trigonal ZnPtO<sub>2</sub> (P3m1, #156) / DFT (r2SCAN) (remark: the magnetic order is undecided) / largest atom-resolved magnetic moment 0.30 μB / magnetic polarization J 0.01 T / absolute value of the spin polarization at E<sub>F</sub> 18 % / min(E<sub>non</sub>-FM) − E<sub>FM</sub> 0.0 meV per magnetic atom
tetragonal PtIn<sub>2</sub>Se<sub>5</sub> (I4<sub>1</sub>/amd, #141) / r²SCAN+rVV10 / density 6.70 g/cm³ / decomposition energy ΔE<sub>d</sub> (compound minus competing phases) 24 meV per atom / cohesive energy 3.68 eV/atom
AgPtAuO2 (P2/m) / DFT (r2SCAN) (remark: the magnetic order is undecided) / largest atom-resolved magnetic moment 0.22 μB
Mn2CoGa (Imm2) / DFT (r2SCAN) / G 77 GPa / Young's modulus of elasticity 190 GPa
NbSe4 (P4/mcc), (110) surface / DFT (r2SCAN) / WF 4.20 eV
orthorhombic Au<sub>3</sub>SeF (Pmma, #51) / r²SCAN+rVV10 / net magnetization 0.00 μB per atom
KV2NSe2 (P4/mmm) / DFT (r2SCAN) / largest atom-resolved magnetic moment 1.26 μB / magnetic polarization J 0.00 T / absolute value of the spin polarization at E<sub>F</sub> 0.00 % / min(E<sub>non</sub>-FM) − E<sub>FM</sub> -20 meV per magnetic atom
Zn2Ga2O5 (P63/mmc) / DFT (r2SCAN) / mean atomic volume 10.9 Å^3/atom
Ag2MnCO2F6 (C2/m) / DFT (r2SCAN) / density 4.51 g/cm³ / decomposition energy ΔE<sub>d</sub> (compound minus competing phases) -1 meV per atom / cohesive energy 4.17 eV/atom
orthorhombic LaHf<sub>4</sub>Mo<sub>2</sub> (Cmmm, #65) / DFT (r2SCAN) / enthalpy of formation 0.01 eV/atom
orthorhombic Hg<sub>2</sub>W<sub>9</sub>O<sub>27</sub> (Cmc2<sub>1</sub>, #36), pH: 7 / a Pourbaix diagram (r²SCAN, with tabulated energies of ions and oxides) / Gibbs free energy relative to the stable Pourbaix phases at 1.23 V and pH 7 0.11 eV/atom / proportion of atoms other than O and H forming aqueous or gaseous species at 1.23 V and pH 7 100 % / PBR based on oxygen-containing solid products (pH 7, 1.23 V) 0.0
orthorhombic K<sub>2</sub>NiAs<sub>2</sub> (Cmcm, #63) / hybrid DFT (HSE06) / calculated band gap E<sub>g</sub> 1.40 eV
Pr2B4O8ICl (P1) / hybrid DFT (HSE06) (remark: 4f levels left out) / calculated min. direct gap 4.01 eV
monoclinic GdTa<sub>3</sub>O<sub>9</sub> (P2<sub>1</sub>/m, #11) / DFT (r2SCAN) (remark: the magnetic order is undecided) / net magnetization 0.00 μB per atom
monoclinic Ba<sub>2</sub>BiCoO<sub>5</sub> (P2<sub>1</sub>/c, #14) / r²SCAN+U / largest atom-resolved magnetic moment 2.40 μB / magnetic polarization J 0.00 T / min(E<sub>non</sub>-FM) − E<sub>FM</sub> -65.5 meV per magnetic atom
Fe3GaRh2O9 (P63/mcm) / r²SCAN+U / enthalpy of formation -1.48 eV/atom